{"compound": "zinc germanate", "space_group": "I-42d, tetragonal", "system": "neutral interstitial Li atom, pure-element reservoirs, 28-atom supercell", "method": "PET-OMat-S (machine-learned potential)", "E_f [eV]": 0.0}
{"compound": "ScAl2N3(10-10)", "space_group": "P-3m1, trigonal", "system": "9.1 Å thick layer", "method": "HSE06", "valence band maximum below the vacuum level [eV]": 4.8}
{"compound": "TiBrCl", "space_group": "P4/nmm", "system": "(100) surface, 6.6 Å film", "method": "LDA", "surface energy σ [J m⁻²]": 0.4}
{"compound": "WC-type MoN", "space_group": "P-6m2", "system": "(11-20) surface, 7.2 Å film", "method": "LDA", "remark": "doubtful: it includes the strain energy of another functional's geometry", "surface energy σ [J m⁻²]": 2.5}
{"compound": "B2 IrAl", "space_group": "Pm-3m, cubic", "method": "GGA-PBE", "remark": "doubtful", "electronic density of states near the Fermi level (within about 0.2 eV) [states/eV per atom]": 0.262}
{"compound": "ordered Mg0.25Cd0.5Hg0.25Te", "space_group": "Amm2, orthorhombic", "method": "PBE0@PBE", "calculated band-gap energy [eV]": 1.7}
{"compound": "gamma-silicon nitride", "space_group": "Fd-3m, cubic", "experimental value": "formation enthalpy = -776 kJ/mol (powder, oxide melt drop solution calorimetry)", "method": "SevenNet-0 (machine-learned potential)", "heat of formation [eV atom⁻¹]": -1.0}
{"compound": "potassium bismuth sulfide(11-20)", "space_group": "R-3m, rhombohedral", "system": "6.2 Å thick layer", "method": "r²SCAN", "average nearest-neighbour interatomic distance [Å]": 2.861, "extent of the slab's atomic coordinates along the surface normal [Å]": 4.541, "shortest nearest-neighbor distance [Å]": 2.701}